{"compound": "trigonal In₂GaN₃", "space_group": "No. 164", "system": "external pressure of 5 GPa", "method": "DFT-r2SCAN", "volume [Å³/atom]": 11.3}
{"compound": "SiSn", "space_group": "P63mc", "method": "DFT-PBEsol", "volume [Å³/atom]": 26.9}
{"compound": "Cs2Al2As2S", "space_group": "C2/m", "system": "at 2 GPa", "method": "PET-OMat-S (machine-learned potential)", "volume [Å³/atom]": 28.5}
{"compound": "Nb5VMo2", "space_group": "C2", "method": "DFT-HSE06", "volume [Å³/atom]": 16.6}
{"compound": "tetragonal Zr₂N", "space_group": "No. 136", "method": "DFT-PBEsol", "volume [Å³/atom]": 15.7}
{"compound": "MnCo", "space_group": "P-6m2", "method": "LAK", "volume [Å³/atom]": 10.5}
{"compound": "rhombohedral K₂B₂ZrO₆", "space_group": "No. 166", "method": "DFT-HSE06", "volume [Å³/atom]": 13.1, "experiment": "volume 12.83 Å³/atom (diffraction)"}
{"compound": "orthorhombic Ag₃CuNi₂Sn₂", "space_group": "No. 38", "method": "DFT-r2SCAN", "volume [Å³/atom]": 15.9}
{"compound": "MgGa2GeN4", "space_group": "I-42m", "system": "-1% uniaxial strain along [001]", "method": "PET-OMat-S (machine-learned potential)", "volume [Å³/atom]": 11.9}
{"compound": "rhombohedral CsPS₂", "space_group": "No. 166", "method": "MACE-MPA-0 (machine-learned potential)", "volume [Å³/atom]": 25.1}
{"compound": "Cs2NaWF6", "space_group": "Fm-3m", "method": "DFT-PBEsol", "volume [Å³/atom]": 16.9}
{"compound": "tetragonal Ba₂CrNbS₅O", "space_group": "No. 107", "method": "DFT-HSE06", "remark": "not the ground state; doubtful: it relaxed to a cell whose proportions differ from the given one's by over 8%", "volume [Å³/atom]": 22.1}
{"compound": "InGa2AlSb4", "space_group": "Amm2", "method": "PET-OMat-S (machine-learned potential)", "volume [Å³/atom]": 31.7}
{"compound": "tetragonal Sc₃CoIn₂", "space_group": "No. 123", "method": "PET-OMat-S (machine-learned potential)", "volume [Å³/atom]": 20.1}
{"compound": "BeTe", "space_group": "Fm-3m", "method": "DFT-r2SCAN", "volume [Å³/atom]": 19.4}
{"compound": "trigonal CaAg₂Se₂", "space_group": "No. 164", "method": "vdW-DF2", "volume [Å³/atom]": 25.8}
{"compound": "B3 ZnO", "system": "under uniaxial strain of +3% in the [001] direction", "method": "Tersoff (force field)", "volume [Å³/atom]": 11.9, "experiment": "unstrained ZnO (P63mc): volume 11.80 Å³/atom (diffraction)"}
{"compound": "rhombohedral ordered Mg₀.₈Zn₀.₂S₀.₆Se₀.₄", "space_group": "No. 160", "system": "biaxially strained by -0.5% in the (0001) plane", "method": "DFT-PBEsol", "volume [Å³/atom]": 23.1}
{"compound": "monoclinic PbZn₂CdSe₂Te₂", "space_group": "No. 8", "method": "OFR2", "volume [Å³/atom]": 27.2}
{"compound": "trigonal MgLaNi₂Sb₂", "space_group": "No. 164", "method": "DFT (LDA)", "volume [Å³/atom]": 19.2}
{"compound": "tetragonal ordered Ca₀.₅Sr₁.₅Zn", "space_group": "No. 99", "method": "BEEF-vdW", "volume [Å³/atom]": 36.5}
{"compound": "tetragonal Ti₄RuPd", "space_group": "No. 123", "method": "MS-PBEl", "volume [Å³/atom]": 15.6}
{"compound": "KVTe3", "space_group": "C2221", "method": "TM", "remark": "doubtful: the cell isn't fully relaxed", "volume [Å³/atom]": 29.8}
{"compound": "tetragonal AgAlSe₂", "space_group": "No. 115", "method": "DFT-r2SCAN", "volume [Å³/atom]": 24.6, "experiment": "AgAlSe2 (I-42d): volume 23.83 Å³/atom (diffraction)"}
{"compound": "tetragonal MoPt₄", "space_group": "No. 87", "method": "DFT-HSE06", "volume [Å³/atom]": 15.0}
{"compound": "K2NiF4-type Ba₂SnO₄", "system": "biaxially strained by -0.8% in the (001) plane", "method": "rev-vdW-DF2", "volume [Å³/atom]": 16.4, "experiment": "unstrained Ba2SnO4 (I4/mmm): volume 16.17 Å³/atom (diffraction)"}
{"compound": "CsKRb2Ag4Te4", "space_group": "I4mm", "method": "DFT-r2SCAN", "volume [Å³/atom]": 33.2}
{"compound": "monoclinic ordered AgInSe₀.₅S₁.₅", "space_group": "No. 5", "method": "SevenNet-l3i5 (machine-learned potential)", "volume [Å³/atom]": 26.2}
{"compound": "monoclinic Y₃SbAsSe", "space_group": "No. 5", "method": "HSE12s", "volume [Å³/atom]": 26.0}
{"compound": "orthorhombic TiGaSi", "space_group": "No. 63", "system": "biaxially strained by +1.2% in the (001) plane", "method": "DFT-r2SCAN", "volume [Å³/atom]": 15.2}
{"compound": "rhombohedral Ga₅Al₂SbAs₆", "space_group": "No. 160", "method": "DFT-r2SCAN", "volume [Å³/atom]": 23.6}
{"compound": "RbAsCl3F", "space_group": "P1", "method": "DFT-HSE06", "volume [Å³/atom]": 32.2}